Computed values

Compound, Space group, Theory, Volume [Å³ per atom], measured
alpha-alane (AlH3), -, RPBE, 9.4, "AlH3 (Pnnm): volume = 9.52 Å³/atom (293 K, diffraction)"
orthorhombic Pb3(B3O7)(NO3), "Pnma, orthorhombic", HSE06, 14.0, "volume = 13.46 Å³/atom (293 K, diffraction)"
CdI2-type MnI2, -, vdW-DF2, 37.1, -
rutile ZnF2, -, r2SCAN+D4, 11.4, volume = 11.55 Å³/atom (diffraction)
Ti2AlN MAX phase, -, LDA, 12.6, -
antifluorite Li2Te, "Fm-3m, cubic", HSE06+D3, 20.7, volume = 22.93 Å³/atom (diffraction)
trigonal Cs3Bi2I6Cl3, "P-3m1, trigonal", PBE0, 44.3, -
orthorhombic Eu3In2P4, "Pnnm, orthorhombic", optB86b-vdW, 24.4, "volume = 25.59 Å³/atom (90 K, diffraction)"
orthorhombic AlO(OH), "Pmn2_1, orthorhombic", r2SCAN0, 6.9, volume = 7.05 Å³/atom (diffraction)
cubic Tl3TaS4, "I-43m, cubic", revTPSS, 28.4, volume = 28.20 Å³/atom (diffraction)
pyrite-type RhSe2, Pa-3, vdW-DF3-opt2, 18.4, volume = 17.84 Å³/atom (diffraction)
cubic KB6, "Pm-3m, cubic", r2SCAN+D3, 10.6, -